First-principles data

Task: estimate the DFT-PBEsol result for TbNi2B2C in I4/mmm.
Answer: atomic volume 10.5 Å3/atom
Experimentally, it has a volume of 10.96 Å³/atom (diffraction).

Q: What does MS1 give for silicon substituting for carbon (Si_{C}) (next to 2 Nb, 2 Ta and 2 Ti) in NbTaTi2C4 in I4/mmm (1 of 16 replaced)?
A: The electronic DOS in a window of about ±0.4 eV centered on the Fermi energy is 0.297 states/eV per atom.

Q: What does DFT (r2SCAN) give for In2AsSb in I-42d?
A: The calculated E_LUMO − E_HOMO is 0.023 eV.

Q: What does PBEsol+DMFT give for palladium substituting for tin (Pd_{Sn}) in fluorite-type Sn2Pt (1 of 16 replaced)?
A: The largest persistent d-electron local moment in the paramagnet is 0.009 μB and the largest unscreened (instantaneous) d-shell local moment is 0.643 μB.

Task: estimate the r2SCAN+SOC result for gallium substituting for lithium (Ga_{Li}) in Mg2BaLi2Si2 in R-3m (1 of 14 replaced).
Answer: electronic DOS in a window of about ±0.4 eV centered on the Fermi energy 0.117 states/eV per atom

Task: estimate the DFT-PBEsol result for a neutral Hf vacancy (site 2 of 2) in MgHf4S8 in C2/m (26-atom cell).
Answer: electronic DOS in a window of about ±0.4 eV centered on the Fermi energy 0.054 states/eV per atom

Q: What does DFT-PBEsol give for germanium substituting for arsenic (Ge_{As}) in CoAsO4 in Imma (1 of 4 replaced)?
A: The total spin moment m_s of the cell is 1 μB and the highest spin moment of any atom is 0.200 μB.

Task: estimate the DFT-PBEsol result for SnTiPb2O6 in P4/mmm.
Answer: atomic volume 12.8 Å3/atom